DFT results

Formula & Space group & System & Method & Result & lab value \\
\hline
α-quartz SiO2 & P3221 & at 16 GPa & DFT-PBEsol & volume 9.9 Å³ per atom & SiO2 (P3221) at ambient pressure: volume = 12.58 Å³/atom (298 K, diffraction) \\
ordered In0.75Ga0.25Sb & R3m & - & PET-OMat-S (machine-learned potential) & lowest optical phonon at the zone centre (negative if imaginary) 21.75 cm⁻¹ & - \\